AgGaSc (space group Imm2, orthorhombic) was studied in DFT-r2SCAN, where its cell length a equals 4.447 Å, its b-axis lattice constant equals 6.492 Å, its length of lattice vector c equals 7.684 Å, its crystallographic density Dx equals 6.663 g cm⁻³ and its average nearest-neighbor distance equals 2.704 Å.

ScIr2In (space group P4/mmm) was studied in DFT-r2SCAN, where its cell length a equals 4.336 Å, its length of lattice vector c equals 3.511 Å, its crystallographic density Dx equals 13.69 g cm⁻³ and its average nearest-neighbor distance equals 2.790 Å.

Within r2SCAN+D3(BJ), CuO3Si (space group Pmma, orthorhombic) (remark: not the ground state) is found to have a cell length a of 8.598 Å, a b-axis lattice constant of 2.829 Å, a length of lattice vector c of 4.622 Å, a crystallographic density Dx of 4.124 g cm⁻³, an average nearest-neighbor distance of 1.683 Å and a shortest Si nearest-neighbour distance of 1.615 Å. In experiments on it, a = 8.774, b = 2.833, c = 4.636 Å (orthorhombic, CuGeO3 type, powder, standard setting, X-ray diffraction, on the paper's own axes).

KO3Ta (space group Cmmm, orthorhombic) was studied in DFT-HSE06, where its cell length a equals 5.857 Å, its b-axis lattice constant equals 11.62 Å, its length of lattice vector c equals 3.939 Å, its crystallographic density Dx equals 6.642 g cm⁻³ and its average nearest-neighbor distance equals 2.131 Å. Experimentally, KO3Ta (perovskite, Pm-3m) has a density of 6.97 g/cm³.

Within DFT-r2SCAN, CdMgTe3Zn (space group Imm2, orthorhombic) is found to have a cell length a of 4.492 Å, a b-axis lattice constant of 4.501 Å, a length of lattice vector c of 19.26 Å, a crystallographic density Dx of 4.987 g cm⁻³, an average nearest-neighbor distance of 2.738 Å and a mean bond length at the Te site for 4-fold coordination of 2.764 Å.

Within DFT-r2SCAN, CGe3 (space group Imm2, orthorhombic) is found to have a cell length a of 3.637 Å, a b-axis lattice constant of 11.97 Å, a length of lattice vector c of 6.333 Å, a crystallographic density Dx of 5.540 g cm⁻³ and an average nearest-neighbor distance of 2.060 Å.

Within DFT-r2SCAN, GaLiNiSr (space group R3m, rhombohedral) is found to have a cell length a of 4.269 Å, a length of lattice vector c of 15.86 Å, a crystallographic density Dx of 4.439 g cm⁻³ and an average nearest-neighbor distance of 2.615 Å.

Al2GeMgN4 (space group I-42m, tetragonal) was studied in DFT-r2SCAN, where its cell length a equals 4.498 Å, its length of lattice vector c equals 8.720 Å, its crystallographic density Dx equals 3.895 g cm⁻³ and its average nearest-neighbor distance equals 1.900 Å.

Within DFT-r2SCAN, TiCu3 (space group Pmmn) (-3% uniaxial strain along [010]) is found to have a cell length a of 4.296 Å, a b-axis lattice constant of 5.221 Å, a length of lattice vector c of 4.450 Å, a crystallographic density Dx of 7.934 g cm⁻³, an average nearest-neighbor distance of 2.524 Å and a shortest Ti nearest-neighbour distance of 2.557 Å.

As3Ga4InN2 (space group R3m, rhombohedral) was studied in DFT-r2SCAN, where its cell length a equals 3.748 Å, its length of lattice vector c equals 46.69 Å, its crystallographic density Dx equals 5.671 g cm⁻³ and its average nearest-neighbor distance equals 2.220 Å.

Within DFT-r2SCAN, B5Ga2N6P (space group R3m, rhombohedral) is found to have a cell length a of 2.848 Å, a length of lattice vector c of 49.33 Å, a crystallographic density Dx of 4.434 g cm⁻³ and an average nearest-neighbor distance of 1.633 Å.

Within DFT-r2SCAN, NiRhZn2 (space group Fm-3m, cubic) is found to have a cell length a of 5.846 Å, a crystallographic density Dx of 9.717 g cm⁻³ and an average nearest-neighbor distance of 2.532 Å.

Mn2Fe3 (space group Fmmm) (at 12 GPa) was studied in DFT-PBEsol, where its cell length a equals 2.732 Å, its b-axis lattice constant equals 3.859 Å, its length of lattice vector c equals 19.46 Å, its crystallographic density Dx equals 8.982 g cm⁻³, its average nearest-neighbor distance equals 2.354 Å and its shortest Mn nearest-neighbour distance equals 2.339 Å.

Within DFT-r2SCAN, NiPtScSn (space group F-43m, cubic) is found to have a cell length a of 6.409 Å, a crystallographic density Dx of 10.53 g cm⁻³ and an average nearest-neighbor distance of 2.775 Å.

Ag2AuSn (space group I-4m2, tetragonal) was studied in DFT-r2SCAN, where its cell length a equals 4.371 Å, its length of lattice vector c equals 7.930 Å, its crystallographic density Dx equals 11.65 g cm⁻³ and its average nearest-neighbor distance equals 2.951 Å.

GeTe2 (space group Fdd2, orthorhombic) (biaxially strained by +1.5% in the (001) plane) was studied in DFT-r2SCAN, where its cell length a equals 13.78 Å, its b-axis lattice constant equals 26.34 Å, its length of lattice vector c equals 7.707 Å, its crystallographic density Dx equals 4.670 g cm⁻³, its average nearest-neighbor distance equals 2.601 Å and its shortest Ge nearest-neighbour distance equals 2.594 Å.

ordered Hf0.5Zr0.5Al2 (space group F-43m, cubic) was studied in DFT-r2SCAN, where its cell length a equals 7.467 Å, its crystallographic density Dx equals 6.026 g cm⁻³ and its average nearest-neighbor distance equals 2.791 Å.

alpha-NaFeO2-type SrHfN2 (space group R-3m) (-2% biaxial strain in the (0001) plane) was studied in DFT-r2SCAN, where its cell length a equals 3.269 Å, its length of lattice vector c equals 17.85 Å, its crystallographic density Dx equals 8.868 g cm⁻³, its average nearest-neighbor distance equals 2.321 Å, its shortest Sr nearest-neighbour distance equals 2.604 Å and its distance from Sr to its farthest first-shell neighbor equals 2.604 Å. As measured, unstrained SrHfN2 (R-3m) has a = 3.345, c = 17.678 Å (powder X-ray diffraction).

Within DFT-HSE06, O3W (space group Pbcm, orthorhombic) is found to have a cell length a of 3.906 Å, a b-axis lattice constant of 7.657 Å, a length of lattice vector c of 7.423 Å, a crystallographic density Dx of 6.936 g cm⁻³, an average nearest-neighbor distance of 1.786 Å and a mean bond length at the W site for 6-fold coordination of 1.924 Å. As measured, O3W (P21/c) has a density of 7.1369 g/cm³ (specific gravity).

Within DFT-HSE06, ordered Cd0.5Zn0.5Se0.25Te0.75 (space group P-4m2, tetragonal) is found to have a cell length a of 4.406 Å, a length of lattice vector c of 12.54 Å, a crystallographic density Dx of 5.575 g cm⁻³ and an average nearest-neighbor distance of 2.676 Å.

AuCdCsSe2 (space group Cmme, orthorhombic) (biaxially strained by +1.5% in the (001) plane) was studied in DFT-r2SCAN, where its cell length a equals 6.881 Å, its b-axis lattice constant equals 14.62 Å, its length of lattice vector c equals 6.340 Å, its crystallographic density Dx equals 6.248 g cm⁻³, its average nearest-neighbor distance equals 2.742 Å and its shortest Cd nearest-neighbour distance equals 2.711 Å.

NbRhAl2 (space group P4/mmm) was studied in DFT-r2SCAN, where its cell length a equals 2.944 Å, its length of lattice vector c equals 6.883 Å, its crystallographic density Dx equals 6.955 g cm⁻³ and its average nearest-neighbor distance equals 2.632 Å.

Heusler GaNi2Ta was studied in DFT-PBEsol, where its cell length a equals 5.905 Å, its crystallographic density Dx equals 11.87 g cm⁻³ and its average nearest-neighbor distance equals 2.557 Å. Measurements on GaNi2Ta (Fm-3m) find a = 5.933 Å (Cu2MnAl type).

Ag4Br5Na (space group I4/mmm, tetragonal) (biaxially strained by +1.6% in the (001) plane) was studied in DFT-HSE06, where its cell length a equals 4.209 Å, its length of lattice vector c equals 28.80 Å, its crystallographic density Dx equals 5.558 g cm⁻³, its average nearest-neighbor distance equals 2.864 Å, its shortest Ag nearest-neighbour distance equals 2.843 Å and its distance from Ag to its farthest first-shell neighbor equals 2.977 Å.

Within DFT-HSE06, α-cristobalite O2Si (space group P4_12_12, tetragonal) (biaxially strained by +0.5% in the (001) plane) is found to have a cell length a of 5.102 Å, a length of lattice vector c of 7.099 Å, a crystallographic density Dx of 2.160 g cm⁻³, an average nearest-neighbor distance of 1.609 Å, a shortest O nearest-neighbour distance of 1.609 Å and a distance from O to its farthest first-shell neighbor of 1.609 Å. Measurements on unstrained O2Si (cristobalite, tetragonal, P41212) find a density of 2.3 g/cm³. Measurements on unstrained O2Si (low cristobalite, P41212) find a = 4.973, c = 6.927 Å (from used silica brick, X-ray diffraction).

Within DFT-r2SCAN, Al2As2InP (space group I-4m2, tetragonal) (uniaxial strain ε = -2% along [110]) is found to have a cell length a of 4.033 Å, a length of lattice vector c of 17.38 Å, a crystallographic density Dx of 4.108 g cm⁻³, an average nearest-neighbor distance of 2.453 Å, a shortest In nearest-neighbour distance of 2.600 Å and a distance from In to its farthest first-shell neighbor of 2.600 Å.

ordered InAs0.25Sb0.75 (space group I-42m, tetragonal) was studied in DFT-r2SCAN, where its cell length a equals 6.447 Å, its length of lattice vector c equals 12.88 Å, its crystallographic density Dx equals 5.582 g cm⁻³, its average nearest-neighbor distance equals 2.732 Å and its mean bond length at the In site for 4-fold coordination equals 2.792 Å.

ordered Na0.5Li1.5BeS2 (space group Cm, monoclinic) was studied in DFT-HSE06, where its cell length a equals 11.71 Å, its b-axis lattice constant equals 5.331 Å, its length of lattice vector c equals 5.764 Å, its crystallographic density Dx equals 2.014 g cm⁻³, its average nearest-neighbor distance equals 2.280 Å and its ∠(a, c) of the conventional cell equals 119.4 degrees.

AuC2K (space group P4/mmm, tetragonal) was studied in DFT-HSE06, where its cell length a equals 4.323 Å, its length of lattice vector c equals 5.205 Å, its crystallographic density Dx equals 4.440 g cm⁻³ and its average nearest-neighbor distance equals 1.893 Å.

wurtzite GaN (space group P63mc) was studied in DFT-r2SCAN, where its cell length a equals 3.189 Å, its length of lattice vector c equals 5.194 Å, its crystallographic density Dx equals 6.080 g cm⁻³, its average nearest-neighbor distance equals 1.949 Å, its shortest Ga nearest-neighbour distance equals 1.949 Å and its distance from Ga to its farthest first-shell neighbor equals 1.956 Å. Experimentally, GaN (P63mc) has a = 3.18, c = 5.166 Å (300 K) and a density of 6.15 g/cm³ (298 K).

Within DFT-PBEsol, BGaTi (space group P-6m2, hexagonal) (biaxially strained by +1% in the (0001) plane) is found to have a cell length a of 3.556 Å, a length of lattice vector c of 3.316 Å, a crystallographic density Dx of 5.873 g cm⁻³, an average nearest-neighbor distance of 2.248 Å, a shortest Ti nearest-neighbour distance of 2.639 Å and a distance from Ti to its farthest first-shell neighbor of 2.639 Å.

Within DFT-HSE06, ordered Ga0.6Al0.4As0.2Sb0.8 (space group Imm2, orthorhombic) is found to have a cell length a of 4.284 Å, a b-axis lattice constant of 4.288 Å, a length of lattice vector c of 30.26 Å, a crystallographic density Dx of 4.928 g cm⁻³, an average nearest-neighbor distance of 2.610 Å and a shortest As nearest-neighbour distance of 2.523 Å.